Calculated properties

| compound | space group | case | theory | remark | result | lab value |
|---|---|---|---|---|---|---|
| monoclinic Na2CdSnS4 | C2, #5 | - | OFR2 | - | volume 26.0 Å3/atom | - |
| cubic BaSnO3 | Pm-3m | - | RPBE | - | ε_∞ 5.52 | electronic permittivity 3.39 (single crystal, 298 K, melt-grown, ellipsometry) |
| Li2TiGeO5 | P4/nmm | - | BLYP | of the electrons alone, at long wavelengths | RI 1.91; optical birefringence 0.118 | - |
| hexagonal ScOs2 | P63/mmc, #194 | - | revTPSS | - | E_form -0.32 eV per atom | - |
| K2Te | Fm-3m | - | B3LYP | - | calculated energy band gap 3.22 eV | - |
| skutterudite rhodium triantimonide | - | - | HSEsol | - | K_0 111 GPa | bulk modulus 95 GPa (skutterudite, powder, 298 K, Birch fit below 10 GPa, B0' fixed at 6, high-pressure XRD) |
| Fe2SiO4 | Pnma | - | optB88-vdW | - | volume 10.8 Å3/atom | volume 10.97 Å³/atom (293 K, diffraction) |
| cubic lutetium nitride | Fm-3m, #225 | - | revPBE+D3 | - | lattice parameter a 4.717 Å | a = 4.76 Å |
| Pb3BiV3O12 | Cc | - | PBE0 | - | E_form -1.99 eV per atom | - |
| trigonal CaZn2N2 | P-3m1, #164 | structure relaxed at the r²SCAN level | r²SCAN with spin-orbit coupling | - | calculated direct band gap 1.12 eV | band gap 1.9 eV (crystalline CaZn2N2, powder, 300 K, optical absorption) |
| chalcopyrite copper gallium diselenide | I-42d, #122 | - | optB86b-vdW | - | E_form -0.45 eV per atom | formation enthalpy -316.6 kJ/mol |
| cubic zinc chromite | Fd-3m, #227 | - | B3LYP | of the electrons alone, at long wavelengths | RI 2.11; optical birefringence 0.000 | - |